Computed values

Crystal & Space group & Theory & Remark & Result & observed \\
\hline
ZnInMoO4 & Imma & hybrid DFT (HSE06) & - & max. abs. magnetic moment per Mo atom (within atomic spheres) 1.70 Bohr magnetons & - \\
orthorhombic ordered Cs$_{0.5}$Na$_{2.5}$Sb & Immm & r2SCAN+rVV10 & - & electron effective mass along [010] 0.16 m₀; c-axis electron effective mass 0.16 m₀; effective electron mass in the a direction 0.18 m₀ & - \\
tetragonal Ni$_9$Ga$_2$Sn & P4/mmm & DFT (r2SCAN) & - & electronic DOS at the Fermi energy 0.59 per eV per atom & - \\
cubic ScCu$_6$Al & Pm-3 & DFT (r2SCAN) & - & absorption cross section per unit volume of a small sphere in water from 400 to 700 nm 13 μm²/μm³; absorption cross section per unit volume of a small sphere in water from 700 to 1350 nm 3.4 μm²/μm³ & - \\
tetragonal Cs$_5$CoO$_2$Te & P4/mmm & r2SCAN+rVV10 & - & m$_h$* (ab plane) 13 m₀ & - \\
tetragonal Rb$_5$O$_2$Cl & I4/mcm & r2SCAN+rVV10 & - & average Bader charge of Rb 0.77 e; average Bader charge of O -1.49 e; average Bader charge of Cl -0.86 e & - \\
C18H11BF2N2O2 & P21 & r2SCAN + SOC & - & valence-band spin splitting 0.00 meV; spin-splitting energy ΔE (CB) 0.00 meV & - \\
Bi2OS2 & Ibam & hybrid DFT (HSE06) & - & calculated minimum direct band gap 2.26 eV; calculated fundamental gap including spin–orbit effects 1.39 eV; calculated E$_g$^dir (with SOC) 1.63 eV & Bi2OS2 (tetragonal layered, CeOBiS2 type, P4/nmm): band gap 0.99 eV (powder, diffuse reflectance); Bi2OS2 (P4/nmm): optical gap 0.99 eV (from a Tauc plot that assumes a direct transition, at an unstated temperature, by diffuse reflectance, on a powder) \\
triclinic C$_{16}$H$_{10}$ClNO$_2$ & P-1 & r2SCAN+rVV10 & - & calculated minimum direct band gap 2.71 eV & - \\
orthorhombic YO & Pmmn & DFT (r2SCAN) & - & electron occupation of the 4d subshell per yttrium atom 1.5; DOS-weighted average of E − E$_{VBM}$ over occupied Y 4d states -3.97 eV; electron occupation of the 2p subshell per oxygen atom 4.9; DOS-weighted average of E − E$_{VBM}$ over occupied O 2p states -5.56 eV & - \\
monoclinic Ba$_3$Mg$_2$Bi$_4$ & C2/m & r2SCAN+rVV10 & - & Fermi-level DOS projected onto Ba 5d orbitals (per eV per Ba atom) 0.11; Fermi-level DOS projected onto Bi 6s orbitals (per eV per Bi atom) 0.008; Fermi-level DOS projected onto Bi 6p orbitals (per eV per Bi atom) 0.19 & - \\
InIrSe3 & C2/m & hybrid DFT (HSE06) & - & calculated minimum direct band gap 1.57 eV; calculated fundamental gap including spin–orbit effects 1.05 eV; calculated E$_g$^dir (with SOC) 1.48 eV & - \\
monoclinic FeHBr$_4$ & Cc & r2SCAN+U+rVV10 & - & net spin moment 0.00 μ_B/atom & - \\
tetragonal Na$_3$PS$_4$ & P-42$_1$c & DFT (r2SCAN) & - & mean atoms-in-molecules (AIM) basin volume for Na 9.9 Å3; mean atoms-in-molecules (AIM) basin volume for P 10.3 Å3; mean atoms-in-molecules (AIM) basin volume for S 32.7 Å3 & - \\
monoclinic Cr$_3$Ir$_7$ & C2/m & DFT (r2SCAN) & - & Fermi-level DOS projected onto Cr 3d orbitals (per eV per Cr atom) 0.62; Fermi-level DOS projected onto Ir 5d orbitals (per eV per Ir atom) 0.57 & - \\
FeCo3 & P2/m & DFT (r2SCAN) & - & J$_s$ 2.24 T; electron spin polarisation at ε$_F$ -66 % & - \\
CsKPdBr4 & Pmmm & r2SCAN+rVV10 & - & energy above the convex hull 26 meV/atom; cohesive energy of the solid 3.06 eV per atom; density ρ 3.86 g/cc & - \\
tetragonal ordered Sr$_{0.75}$Ca$_{0.25}$FeO$_3$ & P4/mmm & r2SCAN+U & - & minimum Fe–O interatomic distance 1.91 angstrom; minimum Ca–O interatomic distance 2.68 angstrom; minimum Sr–O interatomic distance 2.70 angstrom & - \\
tetragonal TiMnRh$_6$ & P4/mmm & DFT (r2SCAN) & - & mean atoms-in-molecules (AIM) basin volume for Ti 8.8 Å3; mean atoms-in-molecules (AIM) basin volume for Mn 9.9 Å3; mean atoms-in-molecules (AIM) basin volume for Rh 15.4 Å3 & - \\
C6H10INO2 & P-1 & r2SCAN+rVV10 & - & C45 1.8 GPa; C46 0.5 GPa; C56 2.6 GPa & - \\
monoclinic Nd(IO$_3$)$_3$ & P2$_1$/c & DFT (r2SCAN) & 4f levels left out & calculated derivative of the smallest direct gap with respect to ln V 3.50 eV; bulk modulus −V(∂P/∂V) 35.7 GPa & - \\
orthorhombic ordered Ta$_{0.5}$Nb$_{0.5}$Au & Pmma & DFT (r2SCAN) & - & calculated fundamental gap including spin–orbit effects 0.00 eV & - \\
monoclinic Pr$_4$Pd$_{10}$In$_{21}$ & C2/m & DFT (r2SCAN) & - & unscreened intraband plasma energy 3.41 eV; smallest eigenvalue of the unscreened plasma frequency tensor 1.93 eV; lowest volume plasmon energy E$_p$ 12.12 eV; plasmonic figure of merit −ε′/ε″ at 633 nm 0.17; solar absorptivity of the opaque material 37 %; visible light transmittance of a 10 nm film 19 % & - \\
orthorhombic Be$_2$Te$_7$Cl$_6$ & Pnnm & r2SCAN+rVV10 & - & a-axis hole mass m$_h$,a 0.74 m₀; hole effective mass along the c axis 1.4 m₀; hole effective mass along b 2.8 m₀ & - \\